Computed values

| Crystal | Symmetry | System | Method | Remark | Result | experimental value |
|---|---|---|---|---|---|---|
| CaMgSi | Pnma | - | r²SCAN | - | volume per atom 22.8 Å³ per atom | volume 22.93 Å³/atom (296 K, diffraction) |
| Cd3ZnSTe3 | R3m | -1.5% biaxial strain in the (11-20) plane | PET-OMat-S+D3(BJ) (machine-learned potential) | - | min. optical phonon freq. at Γ (imag. as negative) 19.30 cm⁻¹ | - |
| LaY4Ta2O12 | Cm | - | r²SCAN | - | formation energy per atom -3.61 eV atom⁻¹ | - |
| Al4SbAs3 | Pm-3m | - | GGA-PBEsol | - | formation energy per atom -0.12 eV atom⁻¹ | - |
| InGa5P3Sb3 | P3m1 | -3% biaxial strain in the (11-20) plane | r2SCAN+D3(BJ) | - | calculated band gap Eg 0.00 eV | - |
| laitakarite (Bi4Se3) | R-3m | -1.5% uniaxial strain along [1-100] | GFN1-xTB (tight binding) | without LO-TO splitting | highest Γ-point phonon frequency 192 cm⁻¹ | - |
| YZrAg4 | Cmmm | - | HSE12s | - | calculated band gap Eg 0.00 eV | - |
| Rb2LiIrI6 | P-3m1 | - | evGW0@r2SCAN | - | calculated band gap Eg 3.42 eV | - |
| brookite TiO2 | Pbca | +6.75% shear strain between [100] and [001] | GFN1-xTB (tight binding) | - | calculated band gap Eg 2.06 eV | unstrained TiO2 (brookite, Pbca): band gap 3.2 eV (direct) |
| Ru2Al3 | I4/mmm | +2% uniaxial strain along [100] | PET-OMat-S (machine-learned potential) | - | min. optical phonon freq. at Γ (imag. as negative) 138.5 cm⁻¹ | - |
| La3SnO | Pm-3m | - | GGA-PBEsol | - | min. optical phonon freq. at Γ (imag. as negative) 96.26 cm⁻¹; e-ph coupling constant 0.613; electronic MFP λe (T = 300 K) 3.559 nm | - |
| Ag2GeS2Te | Cmc2_1 | - | r²SCAN | - | volume per atom 25.2 Å³ per atom | - |
| TiMo2Pt | P4_2/mmc | - | r2SCAN+D3(BJ)-ATM+SOC | doubtful: it includes the strain energy of another functional's geometry | formation energy per atom -0.34 eV atom⁻¹ | - |
| Pd5Au2Cu | I4/mmm | - | r2SCAN+SOC | - | volume per atom 15.1 Å³ per atom | - |
| Ti3Pd5 | P4/mmm | - | GGA-PBEsol | without LO-TO splitting | highest Γ-point phonon frequency 267 cm⁻¹ | - |
| Hg2As3Br | C2/c | - | GGA-PBEsol | - | min. optical phonon freq. at Γ (imag. as negative) 25.59 cm⁻¹; mean phonon thermal conductivity κph at a temperature of 300 K 0.653 W/m·K; Tr(κL)/3 at 300 K with zero isotopic mass variance 0.653 W/m·K | - |
| TiWCoCu | Pmmm | +2% uniaxial strain along [001] | GGA-PBEsol | - | min. optical phonon freq. at Γ (imag. as negative) 135.7 cm⁻¹ | - |
| InGa2AlSb4 | Amm2 | -3% biaxial strain in the (100) plane, other dimensions held | HSE | - | calculated smallest valence-to-conduction band gap at the same k-point 0.862 eV; energy relative to the unstrained structure 23.64 meV/atom; avg. in-plane stress (+ = tension) -4.338 GPa | - |
| Pd4Zn2CdSn | P4/mmm | - | r²SCAN | - | DOS within ~0.2 eV of EF 0.363 states/eV per atom | - |
| CoIrGe2 | Pmn2_1 | - | r²SCAN | - | crystallographic density Dx 11.38 g/cm3; mean nearest-neighbour distance 2.401 Å; cell length a 3.481 Å; b-axis lattice constant 5.390 Å; length of lattice vector c 6.168 Å; average distance from Co to its 6 nearest neighbors 2.461 Å | - |
| V5Si | Cmmm | - | r²SCAN | - | volume per atom 13.0 Å³ per atom | - |
| B4N2AsP | Pm | at 4.5 GPa | r2SCAN+rVV10 | - | DOS within ~0.2 eV of EF 0.017 states/eV per atom | - |
| Ru3IrNi2 | P3m1 | - | GGA-PBEsol | - | min. optical phonon freq. at Γ (imag. as negative) 77.36 cm⁻¹ | - |
| BTe | P-3m1 | - | r2SCAN+D3(BJ) | - | min. optical phonon freq. at Γ (imag. as negative) 95.25 cm⁻¹; mean phonon thermal conductivity κph at a temperature of 300 K 44.85 W/m·K; κph(300 K) perpendicular to the c axis 66.18 W/m·K | - |
| Mg2ZnCdTi2O8 | Imm2 | - | HSE | - | formation energy per atom -2.57 eV atom⁻¹ | - |
| cubic KTaO3 | - | - | r²SCAN | doubtful: two programs disagree under PBEsol | min. optical phonon freq. at Γ (imag. as negative) -26.68 cm⁻¹ | - |
| Cu3Ga | Pm-3m | - | HSE | - | volume per atom 12.6 Å³ per atom | - |
| LiAgIn2 | Fm-3m | - | WC | - | calculated band gap Eg 0.00 eV | - |
| NaAcSeTe | R3m | - | GGA-PBEsol | - | low-frequency dielectric constant 14.3 | - |
| Hf3ZrN2S2 | P3m1 | - | GGA-PBEsol | - | formation energy per atom -1.71 eV atom⁻¹ | - |
| TiMoC | Cm | - | PET-OMAD-S (machine-learned potential) | - | Voigt–Reuss–Hill shear modulus 118.6 GPa; Hill Young's modulus EH 304.1 GPa; νH 0.282; longitudinal sound speed in the polycrystalline material 7.464 km s⁻¹; speed of sound (shear waves, polycrystal) 4.113 km s⁻¹; Debye temperature derived from elastic moduli 591.2 K | - |
| HfZr2S6 | R-3 | - | rVV10 | - | formation energy per atom -1.70 eV atom⁻¹ | - |